DFT results

PET-MAD-S 1.6+D3(BJ) (machine-learned potential) predicts that monoclinic AlNbO4 [C2/m] (+1% biaxial strain in the (001) plane) has a volume per atom of 11.8 Å³ per atom.

HISS gives Ag4CuAu3P4 [I-42m, tetragonal] a D(E) averaged from about 0.4 eV below to about 0.4 eV above EF of 0.284 states/eV per atom.

GGA-PBEsol gives CuTe2S [Cm, monoclinic] (with the lattice vectors of AgTe2S) a D(E) averaged from about 0.2 eV below to about 0.2 eV above EF of 0.387 states/eV per atom, a mean carrier speed at the Fermi energy of 4.717 10⁵ m/s, a Drude plasma energy ħω_p averaged over directions of 3.294 eV and a product of resistivity and electron mean free path, averaged over directions of 24.98 10⁻¹⁶ Ω m².

In the lab, unstrained YN (Fm-3m) shows a volume of 14.50 Å³/atom (diffraction). TM gives rock-salt YN [Fm-3m, cubic] (-1.5% uniaxial strain parallel to [001]) a volume per atom of 14.5 Å³ per atom.

HSE predicts that Cs3NaS [Pm-3m, cubic] has a calculated Eg^dir of 0.937 eV.

HSE06+BSE gives CaY2O4 [Cmcm] a refractive index at 589 nm including excitonic effects of 2.056.

In the lab, CdGeP2 (I-42d) shows a density of 4.48 g/cm³ (chalcopyrite) and a = 5.741, c = 10.775 Å. r²SCAN gives chalcopyrite CdGeP2 [I-42d, tetragonal] a theoretical density of 4.565 g/cm^3, a mean NN distance of 2.394 Å, a unit-cell edge length a of 5.760 Å, a c lattice constant of 10.83 Å and a mean distance d_avg of the 4 nearest atoms from the P site of 2.450 Å.

HSEsol gives CoV [Pm-3m, cubic] a D(E) averaged from about 0.2 eV below to about 0.2 eV above EF of 0.247 states/eV per atom, a spin polarisation in the vicinity of the Fermi level of 58.19 % and a highest spin magnetic moment among all atomic sites of 1.809 Bohr magnetons.

HSE gives LaIrSi3 [I4mm, tetragonal] (remark: without LO-TO splitting) a highest-frequency Γ mode without LO–TO splitting of 395 cm^-1.

r²SCAN gives Zn6SeS5 [P31m] a highest Γ-point phonon frequency of the simulation cell of 331.7 cm^-1 and an energy of mixing ΔE_mix (reference states: ZnS and ZnSe, both in space group P63mc) of 3.695 meV per atom.

r²SCAN gives Mg5Ag [R32, rhombohedral] (with the lattice vectors of Mg5In) an electrical resistivity at 300 K of 6.9 uOhm cm.

DFT-LDA predicts that TiRhAg2 [I4/mmm, tetragonal] has an E_form of -0.23 eV per atom.

HSE predicts that Sc3Pd2Au [P4/mmm] has a bulk modulus B of 116 GPa.

r²SCAN gives CuInNO [Pmc21, orthorhombic] (remark: without LO-TO splitting) a highest-frequency Γ mode without LO–TO splitting of 549 cm^-1.

r2SCAN+rVV10 predicts that Hf2VS3Te3 [P3m1] has an E_form of -1.17 eV per atom.

SevenNet-0 (machine-learned potential) predicts that MgAuZn2 [P4/mmm, tetragonal] has a frequency of the lowest Γ-point optical mode (negative values denote imaginary frequencies) of 65.17 cm^-1.

SevenNet-0 (machine-learned potential) gives CsKTl2Pb2 [P4mm, tetragonal] a frequency of the lowest Γ-point optical mode (negative values denote imaginary frequencies) of 20.85 cm^-1.

PET-OMat-S+D3(BJ) (machine-learned potential) gives InGaS3 [Cmc21, orthorhombic] (+0.75% biaxial strain parallel to (010)) a frequency of the lowest Γ-point optical mode (negative values denote imaginary frequencies) of 40.01 cm^-1.

r²SCAN gives AgAlO2 [P63/mmc] (+2.25% uniaxial strain along [1-100]) a frequency of the lowest Γ-point optical mode (negative values denote imaginary frequencies) of 47.53 cm^-1, a directionally averaged lattice thermal conductivity κL at 300 K of 37.46 W/(m K), a κ_lat ⊥ c at 300 K of 39.37 W/(m K), a c-axis component of the lattice thermal conductivity tensor at 300 K of 33.65 W/(m K) and an average lattice thermal conductivity of the isotopically pure crystal at 300 K of 37.94 W/(m K).

r²SCAN gives Zn4S2SeTe [Cm] an effective mass of electrons of 0.17 m_0.

r²SCAN gives wurtsalt ZnZrN2 [P3m1, trigonal] (under biaxial strain of +3% in the (0001) plane, other dimensions fixed) a mean NN distance of 2.075 Å, a shortest Zr–neighbor distance in the first coordination shell of 2.169 Å and a maximum first-shell bond length around zirconium of 2.376 Å.

GGA-PBEsol gives InGa6P7 [R3m, rhombohedral] (remark: doubtful) a direction-averaged optical dielectric constant of 10.82, a directionally averaged lattice thermal conductivity κL at 300 K of 41.51 W/(m K), a κ_lat ⊥ c at 300 K of 48.52 W/(m K), a c-axis component of the lattice thermal conductivity tensor at 300 K of 27.48 W/(m K), an average lattice thermal conductivity of the isotopically pure crystal at 300 K of 44.29 W/(m K) and a static refractive index n(0) averaged over directions of 3.289.

HSE gives NbSi3C4 [Cm, monoclinic] a volume per atom of 11.2 Å³ per atom.

PET-OMAD-S (machine-learned potential) gives NaLiBe2Sb2 [P-3m1] (+3.6% uniaxial strain along [11-20]) a volume per atom of 19.7 Å³ per atom.

HLE17 predicts that Cd2Be3S2Te3 [R3m, rhombohedral] has a hole effective mass (harmonic mean over directions) of 0.477 m_0.

r²SCAN gives PtCoSi [F-43m] a D(E) averaged from about 0.2 eV below to about 0.2 eV above EF of 0.444 states/eV per atom, a mean carrier speed at the Fermi energy of 6.550 10⁵ m/s, a Drude plasma energy ħω_p averaged over directions of 6.296 eV and a product of resistivity and electron mean free path, averaged over directions of 8.823 10⁻¹⁶ Ω m².

rVV10 predicts that GeC2N2S2 [P-1, triclinic] has a bulk modulus B of 14 GPa.

SCAN gives TiCu2Ir [Fm-3m] a D(E) averaged from about 0.2 eV below to about 0.2 eV above EF of 1.221 states/eV per atom and a mean carrier speed at the Fermi energy of 2.652 10⁵ m/s.

HSE predicts that PbVO2H [P4/mmm, tetragonal] (with the lattice vectors of BaVO2H) (remark: without LO-TO splitting) has a highest-frequency Γ mode without LO–TO splitting of 984 cm^-1.

GGA-PBEsol gives ScC3O6H3 [R3m] an E_form of -1.40 eV per atom.

Measurements on unstrained C (Fd-3m) find a volume of 5.67 Å³/atom (313 K, diffraction). r²SCAN predicts that cubic diamond (C) (-0.5% uniaxial strain parallel to [110]) has a volume per atom of 5.6 Å³ per atom.

DFT-LDA predicts that LiSc2NbO6 [R3, rhombohedral] has a hole effective mass (harmonic mean over directions) of 2.872 m_0.